Calculations on Tl₄SrI₆ (space group #128) with r2SCAN+rVV10 yield a shear modulus of 8.5 GPa and a Young's modulus of 21.8 GPa.

With HSE06, we obtain for KLiTe (space group P4/nmm) a theoretical smallest direct gap of 3.36 eV.

With r2SCAN, from the optical spectrum, we obtain for Th₂FeSi₃ (space group #191) a plasma frequency of the Drude term of 1.72 eV.

Calculations on Li2SrHfF8 (space group I-4) with DD-r2SCANH with spin-orbit coupling yield a theoretical VBM–CBM gap of 13.07 eV.

Calculations on LiGaO₂ (space group #122) (temperature: 300, carriers: electrons, doping: 19) with r²SCAN yield an AMSET input high-frequency relative permittivity of 3.1, a static dielectric constant εs (AMSET input) of 6.6, an effective polar-optical-phonon (POP) energy of 79 meV and a longitudinal (P-wave) modulus fed into AMSET of 162 GPa.

With GGA-PBEsol, we obtain for SrRhCuGe2 (space group I-4m2) a ρ of 7.19 g cm⁻³ and a D(EF) of 0.61 per eV per atom.

Calculations on Ba₄OI₆ (space group #186) with r2SCAN+rVV10 yield a frequency of the lowest-lying optic mode at the zone centre of 36 1/cm, a highest Γ-point phonon frequency including LO–TO splitting of 318 1/cm and an average polar-mode frequency ⟨ω⟩ of 87 1/cm.

With r2SCAN+rVV10, we obtain for KBH₄ (space group #216) a formation energy of -0.43 eV/atom. Measurements on it find a formation enthalpy of -227 kJ/mol (cubic, 298 K).

With derived from perturbation theory for the dielectric response (r2SCAN), we obtain for Lu2OSI2 (space group P21/m) a partial birefringence ng − nm of 0.196.

With r²SCAN, we obtain for Hf₃Mo₃BeAs₂ (space group #189) a current spin polarization P (majority minus minority) of 5 %, a lowest plasma frequency ωp along any direction of 2.09 eV, a maximum plasma frequency over all directions of 2.91 eV, a ρλ of 17.8 10⁻¹⁶ Ω m², a best-axis resistivity scaling figure of merit ρ0 × λ of 12.0 10⁻¹⁶ Ω m² and a (ρλ)_max (worst axis) of 23.6 10⁻¹⁶ Ω m².

Calculations on NH₄BF₄ (space group #81) with the Bethe-Salpeter equation for an X-ray absorption spectrum (on r2SCAN's bands) yield a Bethe–Salpeter B 1s photoabsorption cross section at the lowest-energy peak of 17.293 Mb.

Calculations on Li₂PtH₂ (space group #139) with r²SCAN yield a formation energy of -0.55 eV/atom.

Calculations on ordered Ta₁.₅Nb₁.₅Te₄ (space group #174) with r2SCAN+rVV10 yield a formation energy of -0.46 eV/atom.

With r2SCAN+D4, we obtain for Li₃Rh (space group #164) a current spin polarization P (majority minus minority) of 32 %, a Fermi velocity (RMS average) of 6.60 10⁵ m/s, a lowest plasma frequency ωp along any direction of 3.55 eV, a largest intraband plasma frequency of 6.72 eV, a ρλ of 15.0 10⁻¹⁶ Ω m² and a best-axis resistivity scaling figure of merit ρ0 × λ of 8.1 10⁻¹⁶ Ω m².

Calculations on MgHgIn (space group #62) with r2SCAN, for the best-conducting or the mean polarisation yield a lowest plasmon energy for the electric field along the most conductive direction or averaged over directions of 10.17 eV.

With HSE06, we obtain for Na₆MgCH₄I₈ (space group #44) a theoretical smallest direct gap of 3.49 eV.

With r2SCAN+rVV10, we obtain for BiSBr (space group #59) a volume per atom of 27.8 Å³ per atom. In the lab, BiSBr (Pnma) shows a volume of 26.00 Å³/atom (diffraction).

With HSE06, we obtain for K₄CdAs₂ (space group #166) a theoretical VBM–CBM gap of 1.28 eV.

With r²SCAN, we obtain for BaTeO₃ (space group #40) a mean effective mass ratio max(me*, mh*)/min(me*, mh*) of 1.20.

Calculations on BaMgH4 (space group Cmcm) with r²SCAN yield a theoretical smallest direct gap of 3.13 eV.

Calculations on Lu₃ScPd₄ (space group #229) with GGA-PBEsol yield a formation energy of -0.90 eV/atom.

With r²SCAN, we obtain for wolframite-type ZnWO₄ a DOS effective mass of electrons mde of 1.54 m₀, a smallest principal value of the conduction-band effective mass tensor of 1.11 m₀, an electron effective mass in the heaviest direction of 2.87 m₀, an interband spacing to the next-higher band at the electron band edge of 0.86 eV, a hole density-of-states effective mass of 6.84 m₀ and a minimum eigenvalue of the hole effective-mass tensor of 1.67 m₀.

Calculations on LaBiO2Te (space group P4/nmm) with r²SCAN yield an electronic contribution to the dielectric constant of 9.35.

With r²SCAN, we obtain for NaTiON (space group #59) (no spin) a volume per atom of 12.8 Å³ per atom.

Calculations on CaGeN₂ (space group #33) with LDA yield a volume per atom of 12.9 Å³ per atom.

Calculations on Pd3InH (space group Pm-3m) with r²SCAN yield a ρ(300 K) for 8 nm × 8 nm wire from r2SCAN of 61.9 μΩ·cm.

With r2SCAN+rVV10, we obtain for Li₃Mg₂Co₃O₈ (space group #166) a net spin moment of 0.00 μ_B/atom.

With r2SCAN, from the optical spectrum, we obtain for alpha-Pt₂Si a plasma frequency of the Drude term of 7.42 eV.

Calculations on LiSrIBr₂ (space group #194) with r²SCAN yield a net spin moment of 0.00 μ_B/atom.

With r2SCAN+rVV10, we obtain for BiInBr₆ (space group #148) a DOS effective mass of electrons mde of 2.63 m₀, a smallest principal value of the conduction-band effective mass tensor of 0.87 m₀, an electron effective mass in the heaviest direction of 1.24 m₀, an interband spacing to the next-higher band at the electron band edge of 1.59 eV, a hole density-of-states effective mass of 7.06 m₀ and a minimum eigenvalue of the hole effective-mass tensor of 2.10 m₀.

With HSE06, we obtain for Tl₃IBr₂ (space group #63) a theoretical smallest direct gap of 2.33 eV.

Calculations on PrBr₃ (space group #176) with PBEsol, fully quasi-harmonic yield a mean linear thermal expansion coefficient at 300 K (full QHA, PBEsol) of 22.5 ppm/°C.